First-principles data

rigid-ion Morse (force field) gives titanium dioxide-II (space group Pbcn) a mean atomic volume of 10.4 Å^3/atom. Experimentally, TiO2 (P42/mnm) has a volume of 10.41 Å³/atom (diffraction).
optB88-vdW gives the Ga2Al3As4Sb (11-20) surface (space group R3m) (4.1 Å thick film) (remark: doubtful: it includes the strain energy of another functional's geometry) a γ_surf of 0.60 J/m².
PBE+D3(BJ) predicts that ordered SnS1.25Se0.75 (space group Pm) has an average interlayer spacing of 5.911 angstrom.
LDA predicts that a neutral vacancy on the S sublattice (site 2 of 3) in ordered CuS0.5Se0.5 (space group P3m1) (36-atom cell, chemical potentials of the pure elements) (remark: doubtful: it includes the strain energy of another functional's geometry) has a formation enthalpy of 2.10 eV.
PBE gives Al6As4SbP (space group Cm) a mean atomic volume of 24.1 Å^3/atom.
HSE06 gives an atomically thin sheet of Na2ReI3Br3 (remark: doubtful: it includes the strain energy of another functional's geometry) a mixing energy relative to isostructural Na2ReI6 and Na2ReBr6 sheets of 2.844 meV/atom.
PBE predicts that a slab model of the (001) surface of cadmium (thickness of about 11 Å, with substitution of the outermost Cd by Ag) has a mean nearest-neighbor separation of 2.937 angstrom, a height difference Δz between the highest and lowest atoms of 7.912 angstrom and a separation between a replacement atom and the closest atom in the rest of the thin film of 2.894 angstrom.
PBE predicts that the (100) surface of Sc5InN6 (space group C2/m) (4.8 Å film) (remark: doubtful: it includes the strain energy of another functional's geometry) has a γ_surf of 2.94 J/m².
PBE gives the Hf3N2 (11-20) surface (space group R3m) (9.6 Å thick film) a γ_surf of 2.21 J/m².
r2SCAN gives a Sb-for-Ge substitution (site 6 of 6) in SnSi2Ge3 (space group Cm) (1 out of 18) an a-axis lattice constant of 13.42 angstrom, a lattice parameter b of 4.085 angstrom, a lattice constant c of 11.52 angstrom, a ⟨d⟩ from the doped site to its 4 NNs of 2.616 angstrom and a change in cell volume per atom of 1.255 %.
HSE06 predicts that an atomically thin sheet of BiSbSe2Te (space group R-3m) (2-layer slab) has a valence band maximum below the vacuum level of 5.73 eV.
LDA predicts that a Pb-for-Bi substitution in Hg3Bi2S2Cl8 (space group C2/m) (Pb doping level: 25%) has a computed largest gap near E_F of 2.635 eV and a computed energy of the lowest unoccupied state relative to the highest occupied state of 0.000 eV. Measurements on undoped Hg3Bi2S2Cl8 (C2/m) find a band gap of 3.26 eV (optical measurement).
vdW-DF-cx gives the B3NP2 (100) surface (space group Imm2) (6.0 Å thick film) (remark: doubtful: it includes the strain energy of another functional's geometry) a γ_surf of 1.67 J/m².
PBE gives the (110) surface of FeCoPd2 (space group Pmmm) (4.4 Å film) a work function Φ of 4.85 eV.
HSE06 gives a sheet of In3AlGa2Se3Te3 a computed band gap of 1.27 eV.
PBE gives a sheet of NbO2 (under +1% of biaxial strain in its plane) an a-axis lattice constant of 3.005 angstrom and a height difference Δz between the highest and lowest atoms of 2.342 angstrom.